MACE-MPA-0 (machine-learned potential) run on GaAlSe3 (space group R32) finished: E_f = -0.57 eV per atom
rVV10 run on Sc2Ge2Se2S3 (space group P3m1) finished: density ρ = 4.006 g/cc, ⟨dNN⟩ = 2.676 Å, a-axis length = 3.873 Å, c-axis length = 15.62 Å, mean interatomic distance between selenium and its 3 nearest neighbouring atoms = 2.729 Å, mean interatomic distance between sulfur and its 3 nearest neighbouring atoms = 2.672 Å
DFT (PBE) run on TaMoN2 (space group P3), neutral Ta-site vacancy (6-fold site), 36-atom supercell finished: near-Fermi-level density of states (DOS, window half-width ≈ 0.4 eV) = 0.375 states/eV per atom
DFT (LDA) run on Bi2O2Se (space group I4/mmm) (remark: doubtful: it includes the strain energy of another functional's geometry) finished: E_f = -1.21 eV per atom; vs experimental value: formation enthalpy = -437.7 kJ/mol, or -0.9072 eV/atom (298 K, temperature dependence of measured decomposition pressure)
DFT (PBEsol) run on Ti2CoAl3 (space group P4mm) finished: bulk modulus B0 = 127 GPa
PBE+D3(BJ) run on TaMoAs2I2 (space group Cm), freestanding sheet, 1-layer (remark: doubtful) finished: near-Fermi-level density of states (DOS, window half-width ≈ 0.2 eV) = 0.390 states/eV per atom
PET-OMat-S+D3(BJ) (machine-learned potential) run on Sn2TeSSe2 (space group P2/m) finished: E_f = -0.32 eV per atom
DFT (PBE) run on CsRbGa2S4 (space group C2), (100) surface, 17.7 Å film finished: ionisation energy = 5.05 eV
DFT (PBE) run on face-centered cubic Rh, (001) surface plane, film thickness 11.5 Å finished: WF = 5.08 eV; vs experimental value: Rh (fcc, Fm-3m): work function = 4.8 eV (photoelectric)
DFT (LDA) run on anti-NiAs-type NbN (remark: doubtful: it includes the strain energy of another functional's geometry) finished: E_f = -1.42 eV per atom; vs experimental value: NbN (phase not stated): formation enthalpy = -56.2 kcal/mol (298 K)
DFT (r2SCAN) run on Ga5P3As2 (space group R3m), (11-20) surface plane, film thickness 7.9 Å finished: ionisation energy = 5.44 eV
PET-OMAD-S (machine-learned potential) run on TaN (space group P6_3/mmc) finished: mean atomic volume = 10.6 Å³ per atom; vs experimental value: volume = 9.89 Å³/atom (diffraction)